DFT results

## Ni2AgSn (Fm-3m)
PET-OMat-S (machine-learned potential) results
softest optical mode frequency at q = 0 (negative if unstable): 138.9 cm⁻¹

## SrAl2Si2 (P-3m1, No. 164), (0001) biaxial strain, ε = +3%
DFT (PBE) results
cell volume per atom: 23.8 Å^3/atom

## polar orthorhombic zirconium oxide, (001) biaxial strain, ε = -1%
DFT (r2SCAN) results
cell volume per atom: 11.2 Å^3/atom
lab value: unstrained ZrO2 (Pca21): volume = 11.28 Å³/atom (diffraction)

## CdI2-type magnesium iodide (P-3m1, No. 164), (0001) biaxial strain, ε = -1%
CHGNet 0.3.0+D3(BJ) (machine-learned potential) results
cell volume per atom: 32.8 Å^3/atom
lab value: unstrained MgI2 (P-3m1): volume = 34.18 Å³/atom (150 K, diffraction)

## rutile (titania), +2.25% [100]/[001] shear strain
DFT-LDA results
remark: doubtful
effective mass of electrons: 0.77 m0
lab value: unstrained TiO2 (anatase, I41/amd): electron mass = 1 m_e (single crystal)

## Ge2BiSbTe5 (R3m, No. 160)
rev-vdW-DF2 results
enthalpy of formation: -0.12 eV/atom

## SrMgCr4O8 (Imm2, No. 44)
PBE+U results
cell volume per atom: 13.9 Å^3/atom

## TiV2NbO8 (Pm)
PW91 results
remark: doubtful: it includes the strain energy of another functional's geometry
enthalpy of formation: -2.67 eV/atom

## WTeMoO9 (P2/m)
revTPSS results
remark: doubtful: the gap is so narrow that the bands may be inverted
effective mass of electrons: 0.21 m0

## Mg5Zn3O8 (R3m, No. 160)
PW91 results
enthalpy of formation: -2.38 eV/atom

## WMoSb2I2 (P-6m2, No. 187)
rev-vdW-DF2 results
DOS within ~0.2 eV of E_F: 0.965 states/eV per atom

## TaMoS3Se (P3m1, No. 156), ε_biax = +1% in the (0001) plane, all other strains zero
r2SCAN+D3(BJ) results
DOS within ~0.2 eV of E_F: 0.422 states/eV per atom

## TiMo3Co8 (P-4m2), -1% biaxial strain in the (001) plane
DFT (PBEsol) results
a: 4.577 Å
unit-cell edge length c: 6.590 Å
volumetric mass density: 9.708 g/cm³
mean nearest-neighbor separation: 2.414 Å
shortest Co–neighbor distance in the first coordination shell: 2.282 Å
distance from Co to its farthest first-shell neighbor: 2.319 Å

## CaF2-type cobalt disilicide
revPBE results
remark: without LO-TO splitting
ω_max(Γ): 328 cm⁻¹

## InGa2Al2N5 (R3m, No. 160), ε_biax = -2.4% in the (11-20) plane, all other strains zero
DFT (r2SCAN) results
mean nearest-neighbor separation: 1.897 Å
shortest Al–neighbor distance in the first coordination shell: 1.822 Å
distance from Al to its farthest first-shell neighbor: 1.923 Å

## CsPbClI2 (Pmmm)
DFT (PBE) results
cell volume per atom: 45.6 Å^3/atom

## indium(III) nitride (InN) (F-43m, No. 216)
DFT (PBE) results
bulk modulus K: 121 GPa
lab value: InN (wurtzite, P63mc): bulk modulus = 144 GPa (X-ray diffraction)

## NbVW2 (C2/m)
DFT (PBE) results
remark: doubtful
DOS within ~0.4 eV of E_F: 0.790 states/eV per atom

## gamma-magnesium orthogermanate
SevenNet-l3i5 (machine-learned potential) results
cell volume per atom: 10.4 Å^3/atom
lab value: volume = 10.01 Å³/atom (diffraction)

## Lu2TaNbO8 (P2)
DFT-LDA results
remark: doubtful: it includes the strain energy of another functional's geometry
enthalpy of formation: -3.56 eV/atom

## titanium orthosilicate (TiSiO4) (Pmn21, No. 31)
rigid-ion Morse (force field) results
softest optical mode frequency at q = 0 (negative if unstable): -31.60 cm⁻¹

## InGaAs2 (Cm, No. 8)
DFT (PBEsol) results
shortest As–neighbor distance in the first coordination shell: 2.436 Å
distance from As to its farthest first-shell neighbor: 2.650 Å

## Hf3Zr3Al6C10 (P3m1, No. 156)
DFT (PBE) results
DOS within ~0.4 eV of E_F: 0.091 states/eV per atom

## CoPt3GeSi3 (Pm, No. 6), (010) biaxial strain, ε = -1%
DFT (PBEsol) results
DOS within ~0.2 eV of E_F: 0.289 states/eV per atom

## InGa2AlO6 (R3, No. 146)
MACE-MPA-0+D3(BJ) (machine-learned potential) results
enthalpy of formation: -2.28 eV/atom

## BaLaFe2O6 (Fm-3m), -3% uniaxial strain along [111]
DFT (PBEsol) results
DOS within ~0.2 eV of E_F: 0.337 states/eV per atom
spin polarization P close to the Fermi level: -47.36 %
largest atomic spin magnetic moment: 2.702 μ_B
strain-induced change in total energy: 9.424 meV/atom
axial stress under uniaxial loading (tensile positive): -8.653 GPa

## HfTiSe4 (P-3m1, No. 164)
PBE+D3(BJ) results
softest optical mode frequency at q = 0 (negative if unstable): 30.18 cm⁻¹

## Cu4SnAs10 (R3m)
MACE-MPA-0 (machine-learned potential) results
softest optical mode frequency at q = 0 (negative if unstable): 42.41 cm⁻¹

## NiAg2Cu4 (I4mm, No. 107), under 8 GPa pressure
PET-OMat-S (machine-learned potential) results
cell volume per atom: 12.6 Å^3/atom

## Mg3Zn4O7 (R3m, No. 160), (11-20) biaxial strain, ε = -1%
DFT (PBE) results
computed minimum direct energy gap: 1.124 eV

## Ni2AuAg (Pmm2, No. 25), uniaxially strained by -2% along [100]
DFT (PBEsol) results
a: 2.662 Å
b-axis length: 4.337 Å
unit-cell edge length c: 4.753 Å
volumetric mass density: 12.78 g/cm³
mean nearest-neighbor separation: 2.656 Å
shortest Ag–neighbor distance in the first coordination shell: 2.662 Å

## ScLaSi2O7 (C2, No. 5)
DFT (PBE) results
remark: doubtful
hole conductivity effective mass (directional harmonic mean): 2.029 m0